Computed values

According to rev-vdW-DF2, GeSbF5 (P1, no. 1) has a volume per atom of 16.0 A^3/atom. According to r2SCAN+rVV10, InGa3P4 (P-4m2) has a harmonic mean of the directional hole effective masses of 0.227 m_e. According to DFT (PBEsol), ordered MgSn0.5Si0.5N2 (I-4, no. 82) (-4.5% biaxial strain in the (001) plane, other dimensions held) (remark: without LO-TO splitting) has a maximum zone-center phonon frequency (no LO-TO splitting) of 843 cm^-1. According to DFT (PBEsol), CoBaC2O6 (R-3m, no. 166) (spins alternating (10-11) planes) has a largest on-site spin moment of 2.519 Bohr magnetons and a ΔE vs. the FM-initialized calculation of -52.96 meV per Co atom. At the DFT (PBEsol) level, Hf3ZrO8 (I-42m) (+2% biaxial strain in the (001) plane) shows a strain-induced change in total energy of 15.56 meV/atom and an average in-plane normal stress (+ tensile, − compressive) of 11.02 GPa. At the r2SCANh level, GaAl2Sb3 (P3m1) (P3m1 order with 33% unlike pairs) shows a theoretical E_g^dir of 1.140 eV. At the PBEsol+D3 level, As4GeS8 (F-43m) (at 4.5 GPa) shows a harmonic mean of the directional hole effective masses of 0.561 m_e and a median optical transition energy E_med of 3.502 eV. At the PET-MAD-S 1.6 (machine-learned potential) level, layered perovskite Ta2SrK2O7 (-2% uniaxial strain along [110]) shows a volume per atom of 14.3 A^3/atom. Measurements on unstrained Ta2SrK2O7 (I4/mmm) find a volume of 14.42 Å³/atom (diffraction).